{"compound": "Mg₂La", "space_group": "Fd3̄m, No. 227", "method": "SevenNet-l3i5 (machine-learned potential)", "softest optical mode frequency at q = 0 (negative if unstable) [cm^-1]": 20.04}
{"compound": "zinc-blende ZnS", "space_group": "F-43m", "system": "+1% uniaxial strain along [001]", "lab value": "unstrained ZnS (sphalerite, F-43m): band gap 3.6 eV (at Γ)", "method": "HISS", "calculated electronic band gap [eV]": 3.9}
{"compound": "AuGeTaO₅", "space_group": "C2/c, No. 15", "system": "in the AgGeTaO₅ lattice", "method": "r2SCAN+D3(BJ)-ATM", "calculated E_g (direct) [eV]": 1.401}
{"compound": "ordered KTa₀.₅Nb₀.₅O₃", "space_group": "Imm2, No. 44", "method": "PBEsol", "formation energy from the elements [eV atom⁻¹]": -2.7}
{"compound": "Sr₄AsBiO", "space_group": "I4mm, No. 107", "system": "in the Sr₄SbBiO lattice", "method": "r2SCAN", "mean nearest-neighbour distance [Å]": 2.822, "average As-site bond length (9 nearest neighbors) [Å]": 3.418}
{"compound": "SiC", "space_group": "P6̄m2, No. 187", "system": "+1% [112̄0] uniaxial strain", "lab value": "unstrained SiC (R3m): volume 10.34 Å³/atom (diffraction)", "method": "r2SCAN+rVV10", "mean atomic volume [Å³ per atom]": 14}
{"compound": "ordered Mg₀.₂₅Cd₀.₇₅Se₀.₂₅Te₀.₇₅", "space_group": "R3m, No. 160", "system": "+3.6% shear deformation between [112̄0] and [0001]", "method": "r2SCAN", "remark": "without LO-TO splitting", "highest phonon wavenumber at q = 0 (without LO–TO splitting) [cm^-1]": 256}
{"compound": "In₂AsBi", "space_group": "I4̄2d, No. 122", "method": "PBEsol", "calculated electronic band gap [eV]": 0.0}
{"compound": "ordered In₀.₄Ga₀.₆As₀.₈Sb₀.₂", "space_group": "R3m, No. 160", "system": "biaxially strained by +1% in the (0001) plane", "method": "SG4", "mean atomic volume [Å³ per atom]": 26}
{"compound": "IrAu₃", "space_group": "Pm3̄m, No. 221", "method": "WC", "mean atomic volume [Å³ per atom]": 17}
{"compound": "GaAl4Sb5", "space_group": "R3m", "method": "r2SCAN", "softest optical mode frequency at q = 0 (negative if unstable) [cm^-1]": 37.20, "lattice thermal conductivity (κ_xx + κ_yy + κ_zz)/3 at 300 K [W m⁻¹ K⁻¹]": 38.41, "lattice thermal conductivity κ_⊥ (normal to c) at 300 K [W m⁻¹ K⁻¹]": 43.22, "average lattice thermal conductivity of the isotopically pure crystal at 300 K [W m⁻¹ K⁻¹]": 39.49}
{"compound": "La₄ZnIn", "space_group": "P4/mmm, No. 123", "method": "r2SCAN", "density of states N(E) averaged over approximately E_F ± 0.2 eV [states/eV per atom]": 1.276, "Drude plasma energy ħω_p averaged over directions [eV]": 3.997, "ħω_p,ab [eV]": 4.503, "c-axis Drude plasma frequency [eV]": 2.715, "direction-averaged resistivity scaling figure of merit (ρ_0λ) [10⁻¹⁶ Ω m²]": 12.34, "ρλ figure of merit for basal-plane transport [10⁻¹⁶ Ω m²]": 10.11}
{"compound": "Hg5S3SeTe", "space_group": "R3m", "method": "PBEsol", "elastic stiffness constant C44 [GPa]": 11.69, "ν_VRH": 0.378, "longitudinal wave velocity of the polycrystalline aggregate [km/s]": 3.026, "speed of sound (shear waves, polycrystal) [km/s]": 1.342, "θ_D^el [K]": 149.0}
{"compound": "ordered Zn₀.₅Hg₀.₅O", "space_group": "C2/c, No. 15", "system": "biaxially strained by -1.5% in the (001) plane", "method": "r2SCAN", "cell length a [Å]": 12.38, "b-axis lattice constant [Å]": 3.096, "lattice constant c [Å]": 5.775, "ρ [g/cc]": 9.452, "mean nearest-neighbour distance [Å]": 2.020, "minimum first-shell distance around Hg [Å]": 2.008}
{"compound": "NbWO₄", "space_group": "P4̄2₁m, No. 113", "method": "PBEsol", "K_0 [GPa]": 269}
{"compound": "Sr6Ca2N4Se", "space_group": "R3m", "method": "HSE06", "mean atomic volume [Å³ per atom]": 27}
{"compound": "HfPd₂Zn", "space_group": "P6₃/mmc, No. 194", "method": "r2SCAN", "basal-plane resistivity due to electron-phonon scattering at 300 K [μΩ-cm]": 17.11, "phonon-limited resistivity along the c axis at 300 K [μΩ-cm]": 19.59, "electron-phonon coupling strength λ": 0.355, "300 K electron mean free path [nm]": 7.642}
{"compound": "Cu2CdGeTe2Se2", "space_group": "C2", "method": "HSE06", "mean atomic volume [Å³ per atom]": 26}
{"compound": "Na₂LiTlI₄", "space_group": "Cmmm, No. 65", "system": "biaxially strained by -1% in the (010) plane", "method": "HSE06", "calculated electronic band gap [eV]": 3.5}
{"compound": "trigonal BaSi₂", "system": "-2.4% [0001] uniaxial strain", "lab value": "BaSi2 (high-pressure form, EuGe2 type, P-3m1): density 4.26 g/cm³; unstrained BaSi2 (P-3m1): a = 4.065, c = 5.347 Å (polycrystal, powder XRD)", "method": "r2SCAN", "cell length a [Å]": 4.073, "lattice constant c [Å]": 5.249, "ρ [g/cc]": 4.260, "mean nearest-neighbour distance [Å]": 2.722, "minimum first-shell distance around Ba [Å]": 3.297, "longest Ba bond length in the first coordination shell [Å]": 3.297}
{"compound": "LaMg", "space_group": "Imma", "system": "on the lattice of LaIn", "method": "r2SCAN", "density of states N(E) averaged over approximately E_F ± 0.2 eV [states/eV per atom]": 1.001, "average electron speed at the Fermi level [10⁵ m/s]": 3.042, "Drude plasma energy ħω_p averaged over directions [eV]": 3.350, "direction-averaged resistivity scaling figure of merit (ρ_0λ) [10⁻¹⁶ Ω m²]": 16.75}
{"compound": "InB3N3As", "space_group": "P3m1", "method": "HSE06", "remark": "doubtful: it relaxed to a cell whose proportions differ from the given one's by over 8%", "mean atomic volume [Å³ per atom]": 13}
{"compound": "ordered Cd₀.₂₅Zn₀.₇₅Se₀.₇₅Te₀.₂₅", "space_group": "Cm, No. 8", "system": "-3% [001] uniaxial strain", "method": "HSE06", "calculated electronic band gap [eV]": 1.4}
{"compound": "epsilon-CoSi", "system": "-2.4% [110] uniaxial strain", "method": "PET-OMat-S (machine-learned potential)", "E_strained − E_unstrained [meV atom⁻¹]": 6.165, "applied uniaxial stress (σ > 0 for tension) [GPa]": -7.762}